Simulation summary

Task: estimate the DFT-LDA result for a N atom occupying an O lattice site (site 2 of 6) in ZnCuO2 (space group P3m1, #156) (1 out of 18) (remark: doubtful: it includes the strain energy of another functional's geometry).
Answer: substitution energy E_sub 3.75 eV

Q: What does PBE0@PBE give for the (110) surface of cubic CsO4Cl (11.4-Å-thick slab) (remark: doubtful: the cells may differ in a second way, such as a distortion that only some of them made, so their differences needn't come from the stated change)?
A: The E_vac − E_VBM is 8.50 eV.

Task: estimate the EAM (force field) result for Al5Ni2 (space group C2/m, #12) (remark: doubtful: it relaxed to a cell whose proportions differ from the given one's by over 8%).
Answer: mean atomic volume 13.6 Å3/atom

Task: estimate the DFT (PBE) result for a Si atom occupying a B lattice site (site 2 of 4) in AlB4N5 (space group R3m, #160) (x_Si = 6.25%).
Answer: a 2.700 Å, lattice constant c 33.40 Å, mean dopant–neighbour distance over the 4 closest atoms 1.730 Å and change in average atomic volume 2.568 %

Task: estimate the DFT-LDA result for the (11-20) surface of PbCdSSe (space group R3m) (6.0 Å film).
Answer: electron affinity χ 3.89 eV

Task: estimate the AM05 result for neutral antisite Sb on the Ag sublattice (site 3 of 4) in SnAg6Sb (space group Pmm2, #25) (32 atoms/cell).
Answer: density of states within about 0.4 eV of the Fermi energy 0.279 states/eV per atom

Task: estimate the DFT (PBEsol) result for a Br atom occupying a S lattice site in cubic ZnS (x_Br = 12.5%).
Answer: a 5.437 Å, mean dopant–neighbour distance over the 4 closest atoms 2.733 Å and change in average atomic volume 4.655 %

Q: What does AM05 give for Se substituting for P (next to 3 Mn and 6 Ni) in MnNiP (space group P-62m) (11.1% Se)?
A: The density of states within about 0.4 eV of the Fermi energy is 0.684 states/eV per atom, the electron spin polarization in an energy window around E_F is -43.36 %, the total spin moment per cell is 19.81 μB and the max. atomic spin moment m_s is 2.268 μB.

Q: What does DFT-LDA give for BN (space group P-6m2, #187)?
A: The mean atomic volume is 8.7 Å3/atom.
In the lab, BN (F-43m) shows a volume of 5.91 Å³/atom (diffraction).

Task: estimate the DFT (PBEsol) result for the (001) surface of TaGe2 (space group Fddd, #70) (4.4-Å-thick slab).
Answer: surface energy σ 1.72 J m⁻²

Task: estimate the DFT (PBE) result for the (100) surface of TiLuO3Cl (space group C2/m, #12) (4.8-Å-thick slab).
Answer: electron affinity χ 4.22 eV

Q: What does DFT (PBEsol) give for the (100) surface of Mn2DySi2 (space group I4/mmm, #139) (3.9-Å-thick slab)?
A: The surface energy σ is 2.21 J m⁻².

Q: What does SevenNet-0 (machine-learned potential) give for Sc2GaInO6 (space group Cm, #8)?
A: The Debye temperature from elastic wave velocities is 430.4 K.

Task: estimate the GFN1-xTB (tight binding) result for ZrSi2N4 (space group Pm, #6).
Answer: mean atomic volume 12.6 Å3/atom

Task: estimate the DFT (PBE) result for Ti2PBr (space group P-6m2).
Answer: a 3.369 Å and lattice constant c 6.927 Å

Task: estimate the GFN1-xTB (tight binding) result for N substituting for C (site 2 of 2) in Si3CGe2 (space group Cm) (1 in 6).
Answer: density of states within about 0.4 eV of the Fermi energy 0.131 states/eV per atom